{"compound": "CuCl₃", "space_group": "C2/m", "system": "[001] axis strained uniaxially by -1.2%", "method": "r2SCAN+D3(BJ)", "cell length a [Å]": 5.955, "lattice parameter b [Å]": 10.29, "c lattice constant [Å]": 5.904, "calculated density [g/cm3]": 3.281, "average nearest-neighbour interatomic distance [Å]": 2.328, "shortest bond length from Cu to its first coordination sphere [Å]": 2.326}
{"compound": "ZnI2", "space_group": "P-3m1", "method": "rVV10", "cell volume per atom [Å³ per atom]": 32.7}
{"compound": "HfS₂ (hafnium disulfide)", "space_group": "C2/m", "observed": "HfS2 (P-3m1): band gap = 2.0 eV (indirect)", "method": "GW (G₀W₀@HSE06)", "theoretical energy gap [eV]": 2.16}
{"compound": "CuAl₄", "space_group": "I4/mmm", "method": "PET-OMAD-S (machine-learned potential)", "compression modulus [GPa]": 84}
{"compound": "ScCuS₂", "space_group": "P3m1", "observed": "volume = 18.40 Å³/atom (diffraction)", "method": "DFT-r2SCAN", "cell volume per atom [Å³ per atom]": 18.1}
{"compound": "AlB₂P₃", "space_group": "P3m1", "method": "DFT-PBEsol", "wavenumber of the lowest-lying optical phonon at the Brillouin zone centre (negative if imaginary) [cm^-1]": 110.1}
{"compound": "Cr2MoVN4", "space_group": "P3m1", "system": "+0.8% biaxial strain in the (0001) plane", "method": "MACE-MPA-0 (machine-learned potential)", "cell volume per atom [Å³ per atom]": 9.1}
{"compound": "BaSn₂Te₃", "space_group": "P3̄m1", "method": "DFT-r2SCAN", "harmonic mean of the directional hole effective masses [m_e]": 0.201}